Computed values

r²SCAN+U gives Pb8Fe3F24 (P-1) (remark: the magnetic order is undecided) a largest atomic moment of 4.07 μB, a magnetisation of 0.14 T and a lead of parallel spins over the best other order of -26 meV per magnetic atom.
DFT-PBE gives KEu2TaO5 (Immm) a largest atomic moment of 6.51 μB, a magnetisation of 0.00 T and a lead of parallel spins over the best other order of -6 meV per magnetic atom.
DFT (r2SCAN) gives Sr3VHO4 (Pmmm) a largest atomic moment of 1.27 μB, a magnetisation of 0.00 T and a lead of parallel spins over the best other order of -109 meV per magnetic atom.
r²SCAN+rVV10 gives Gd2Ti5Te12 (P-3) a largest atomic moment of 7.03 μB, a magnetisation of 0.00 T, a size of the spin polarisation at Fermi level of 0.0 % and a lead of parallel spins over the best other order of -11 meV per magnetic atom.
r²SCAN+U predicts that Ca5Mn2O7 (P-1) has a largest atomic moment of 4.32 μB, a magnetisation of 0.00 T and a lead of parallel spins over the best other order of -8 meV per magnetic atom.
r²SCAN+U gives Mn2VO4 (Pna21) (remark: the magnetic order is undecided) a largest atomic moment of 4.19 μB, a magnetisation of 0.00 T and a lead of parallel spins over the best other order of -19 meV per magnetic atom.
r²SCAN+U gives Pb2TiTcO6 (Amm2) a largest atomic moment of 1.50 μB, a magnetisation of 0.00 T and a lead of parallel spins over the best other order of -319 meV per magnetic atom.
r²SCAN+U predicts that ZnNi2WO6 (R3) has a largest atomic moment of 1.68 μB, a magnetisation of 0.00 T and a lead of parallel spins over the best other order of -15 meV per magnetic atom.
DFT-PBE predicts that Ba2EuNbO6 (Fm-3m) has a largest atomic moment of 5.92 μB, a magnetisation of 0.44 T, a size of the spin polarisation at Fermi level of 100 % and a lead of parallel spins over the best other order of 2 meV per magnetic atom.
As measured, MnFeP (Pnma) has an ordered moment of 2.6 μB (for Mn). DFT (r2SCAN) gives MnFeP (P6_3mc) a largest atomic moment of 3.25 μB, a magnetisation of 0.00 T, a size of the spin polarisation at Fermi level of 0.0 % and a lead of parallel spins over the best other order of -70 meV per magnetic atom.
In the lab, MnPt (P4/mmm) shows an ordered moment of 4.3 μB (for Mn, atomically ordered). DFT (r2SCAN) predicts that MnPt (Imma) has a largest atomic moment of 4.03 μB, a magnetisation of 0.00 T, a size of the spin polarisation at Fermi level of 0.0 % and a lead of parallel spins over the best other order of -194 meV per magnetic atom.
DFT (r2SCAN) gives MnP2 (Pnnm) a largest atomic moment of 1.68 μB, a magnetisation of 0.00 T, a size of the spin polarisation at Fermi level of 0.0 % and a lead of parallel spins over the best other order of -48 meV per magnetic atom.
r²SCAN+U predicts that NaMnCrBr6 (R3) has a largest atomic moment of 4.54 μB, a magnetisation of 0.38 T and a lead of parallel spins over the best other order of 15 meV per magnetic atom.
r²SCAN+rVV10 gives GdOsC2 (Amm2) (remark: the magnetic order is undecided) a largest atomic moment of 6.96 μB, a magnetisation of 0.00 T, a size of the spin polarisation at Fermi level of 0.0 % and a lead of parallel spins over the best other order of -3 meV per magnetic atom.
r²SCAN+U gives Cu2V2F15 (P-1) (remark: the magnetic order is undecided) a largest atomic moment of 1.14 μB and a magnetisation of 0.05 T.
Experimentally, CuCl2 (C2/m) has an ordered moment of 0.5 μB (for Cu, at 2 K, by neutron diffraction, on a powder). r²SCAN+rVV10 gives cupric chloride (CuCl2) (P2_1/c) a largest atomic moment of 0.58 μB, a magnetisation of 0.00 T and a lead of parallel spins over the best other order of -3 meV per magnetic atom.